With DFT (PBEsol), we obtain for MnTa2W2Cr (C2/m) a magnetization M of 0.14 μB per atom.
With DFT (PBE), we obtain for MnP-type FeP (Pnma) (+4.5% biaxial strain in the (001) plane) a magnetization M of 0.00 μB per atom.
With DFT (PBEsol), we obtain for rutile chromium dioxide ((110) biaxial strain, ε = -0.8%) a magnetization M of 0.67 μB per atom. Measurements on unstrained CrO2 (P42/mnm) find a saturation moment per atom of 0.667 μB (0 K).
Calculations on lithium iron(III) oxide (Fd-3m) with PBE+U yield a magnetization M of 1.25 μB per atom.
With r2SCAN meta-GGA, we obtain for Mn2PtNi (Pmmm) a magnetization M of 2.27 μB per atom.
With DFT-LDA, we obtain for MnFe2Pd4Ni5 (Pmm2) ((100) biaxial strain, ε = +2.4%) a magnetization M of 1.17 μB per atom.
With DFT (PBEsol), we obtain for MnFeCo2 (P2/m) (+1.2% biaxial strain in the (010) plane) a magnetization M of 2.06 μB per atom.
With DFT (PBE), we obtain for Lu2Co21B6 (Fm-3m) a magnetization M of 0.75 μB per atom.
Calculations on antiperovskite Fe3RhN ((001) biaxial strain, ε = -0.5%) with DFT-LDA yield a magnetization M of 1.59 μB per atom. When unstrained Fe3RhN (Pm-3m) is measured, the saturation moment per atom is 1.66 μB (powder, saturation magnetisation).
Calculations on YFe2 (P63/mmc) (magnetic ordering: ferromagnetic) with WC yield a magnetization M of 0.94 μB per atom. Experiment gives YFe2 (phase not stated) a saturation moment per atom of 1 μB (crystalline compound, not amorphous).
With DFT (PBEsol), we obtain for TiCrSb2 (P-3m1) a magnetization M of 0.48 μB per atom.
Calculations on VFe2Co (P4/mmm) with rev-vdW-DF2 (remark: doubtful) yield a magnetization M of 1.05 μB per atom.
Calculations on Cu3Mn (Pmmm) with DFT (PBEsol) (remark: not the ground state) yield a magnetization M of 0.90 μB per atom.
Calculations on La2NiIn8 (P4/mmm) with DFT (PBE) yield a magnetization M of 0.00 μB per atom.
With PBE+U, we obtain for Li4V3SbO8 (C2/m) a magnetization M of 0.12 μB per atom.
With DFT (PBEsol), we obtain for Co2Pd (Immm) ((001) biaxial strain, ε = +3%) a magnetization M of 1.28 μB per atom.
With r2SCAN meta-GGA, we obtain for MnFePd3Ni3 (Pmmm) (uniaxially strained by +2.4% along [010], zero transverse strain) a magnetization M of 1.30 μB per atom.
Calculations on CuZnSn2O6 (R3) with r2SCAN meta-GGA yield a magnetization M of 0.10 μB per atom.
Calculations on CuCoNbO4 (P4122) with PBE+U yield a magnetization M of 0.21 μB per atom.
With SCAN, we obtain for SRO (P4/mbm) a magnetization M of 0.40 μB per atom. In experiments on SrRuO3 (orthorhombic perovskite, Pnma), the saturation moment per atom is 0.28 μB.
Calculations on A-gadolinium oxide ((0001) biaxial strain, ε = +2%) with WC yield a magnetization M of 2.80 μB per atom.
Calculations on Gd2Au2GaBi (P-6m2) with PBE+U yield a magnetization M of 2.49 μB per atom.
Calculations on calcium ruthenium trioxide (I4/mcm) with revTPSS yield a magnetization M of 0.10 μB per atom.
With PBE+U, we obtain for LiMn5F12 (Cmmm) a magnetization M of 1.33 μB per atom.
Calculations on Mn3Fe2Ni5 (P4/mmm) ((001) biaxial strain, ε = -0.75%) with DFT (PBE) yield a magnetization M of 2.01 μB per atom.
With DFT (PBE), we obtain for Fe3Pt2 (P4/mmm) (magnetic ordering: ferromagnetic) a magnetization M of 1.86 μB per atom.
Calculations on MnCo (Pm-3m) with r2SCAN meta-GGA yield a magnetization M of 2.02 μB per atom.
With vdW-DF-cx, we obtain for VSbCl (P3m1) (remark: not the ground state) a magnetization M of 0.34 μB per atom.
Calculations on Eu4PdSn (F-43m) with PBE+U yield a magnetization M of 4.92 μB per atom.
Calculations on CdMn3O7 (R-3) with r2SCAN meta-GGA yield a magnetization M of 0.82 μB per atom.
With r2SCAN meta-GGA, we obtain for manganese chromite (F-43m) a magnetization M of 0.86 μB per atom. When MnCr2O4 (spinel, Fd-3m) is measured, the saturation moment per atom is 0.171 μB.
Calculations on manganese telluride (P63/mmc) ((0001) biaxial strain, ε = -1.5%) with AM05 yield a magnetization M of 0.00 μB per atom.